DFT results

## Sc2Ag3 intermetallic (I4/mmm)
r²SCAN results
V/N: 19.1 Å^3/atom

## Ge2Sb2Po5 (P-3m1)
r2SCAN+D4 results
ΔEf: 0.03 eV per atom

## MgAl2O4 (P21/m)
r²SCAN results
V/N: 12.1 Å^3/atom
experiment: MgAl2O4 (Fd-3m): volume = 9.42 Å³/atom (diffraction)

## Sr3ZrO5 (P-6m2)
r²SCAN results
mass density: 4.89 g/cm3
E_hull (compound itself excluded from the hull): 262 meV atom⁻¹
crystal binding energy relative to isolated atoms: 5.86 eV per atom

## Zn3FeO4 (C222)
r2SCAN+U results
largest atom-resolved magnetic moment: 3.38 Bohr magnetons
magnetization: 0.00 T
absolute spin polarisation at the Fermi level: 0.00 %
energy of the lowest non-ferromagnetic order relative to the ferromagnetic state: -32 meV per magnetic atom

## PtGeO3 (C2/c)
r²SCAN results
V/N: 10.6 Å^3/atom

## TaMoCrC (tantalum molybdenum chromium carbide) (P4/nmm)
r²SCAN results
V/N: 13.1 Å^3/atom

## BPTeSe3 (P1)
r2SCAN+rVV10 results
computed Eg (direct): 0.14 eV

## Ca2Fe2TaN5 (calcium iron tantalum nitride) (P21)
HSE results
ΔEf: -0.82 eV per atom

## SrNiAg intermetallic (I4/mmm)
r²SCAN results
V/N: 23.2 Å^3/atom

## CoPd5Ge3 (cobalt palladium germanide) (Amm2)
r²SCAN results
mass density: 10.07 g/cm3
E_hull (compound itself excluded from the hull): 66 meV atom⁻¹
crystal binding energy relative to isolated atoms: 4.48 eV per atom
N(EF): 0.17 per eV per atom

## CaMg4Te5 (calcium magnesium telluride) (I4/mmm)
HSE results
computed Eg (direct): 1.49 eV
computed band-gap energy (incl. SOC): 0.90 eV

## Ti2RuO6 (titanium ruthenium oxide) (P-421m)
a test of r2SCAN+U's magnetic order (no splitting calculated) results
remark: not an altermagnet, but too close in energy to one to be ranked
average altermagnetic spin splitting (HSE06): 0.000 eV

## MnFe3O10P2 (P-1)
r2SCAN+U results
computed Eg (direct): 1.02 eV

## (CH4ON2)2(As4O6) (P42/nmc)
HSE06+D3 results
computed Eg (direct): 5.18 eV
mass density: 2.17 g/cm3
E_hull (compound itself excluded from the hull): 84 meV atom⁻¹

## In2CuNiCo2Zr2 (P-4m2), double counting: fixed, bands: r2scan, kelvin: 600
r2SCAN+DMFT at 600 K with a fixed double counting results
magnetic-ion character at the poorer band edge in DMFT, set to 0 if gapless or if a wide band determines the gap: 0.00 %

## Mn13Si2 (manganese silicide) (Cmmm)
r²SCAN results
largest atom-resolved magnetic moment: 3.45 Bohr magnetons
magnetization: 0.21 T
absolute spin polarisation at the Fermi level: 14 %

## Sc4N (P2/m)
r²SCAN results
V/N: 19.7 Å^3/atom

## ScPdAs (scandium palladium arsenide) (Pnma)
r²SCAN results
net magnetic moment μ: 0.00 Bohr magnetons per atom

## Zr8MnRu3O2 (zirconium manganese ruthenium oxide) (R-3m), (0001) surface plane
r²SCAN results
γ_surf: 1.91 J/m^2

## Mg4Y2C3Se (P63/mmc)
r²SCAN results
mass density: 4.03 g/cm3
E_hull (compound itself excluded from the hull): 90 meV atom⁻¹
crystal binding energy relative to isolated atoms: 4.53 eV per atom

## Bi2CaSiO6 (Cmc21)
r²SCAN results
V/N: 14.4 Å^3/atom

## beta-ZnP2 (P21/c)
LAK results
net magnetic moment μ: 0.00 Bohr magnetons per atom

## Mn2Zr5O12 (manganese zirconium oxide) (P-1)
r2SCAN+U results
V/N: 12.1 Å^3/atom